DFT results

W2AuPd3 in No. 25, [001] axis strained uniaxially by +1.6% / r2SCAN (remark: without LO-TO splitting) / top zone-centre optical mode: 211 cm⁻¹
9R-barium ruthenate, sheared by +5.4% between the [1-100] and [11-20] axes / PBEsol (remark: without LO-TO splitting) / top zone-centre optical mode: 715 cm⁻¹; vs experiment: unstrained BaRuO3 (9-layer polytype, R-3m): highest zone-centre phonon = 625 cm⁻¹ (single crystal, 300 K, Raman scattering)
CaMg2Pt3 in No. 123 / PBEsol (remark: without LO-TO splitting) / top zone-centre optical mode: 323 cm⁻¹
Rb4AuCl3 in No. 65 / PBEsol (remark: without LO-TO splitting) / top zone-centre optical mode: 131 cm⁻¹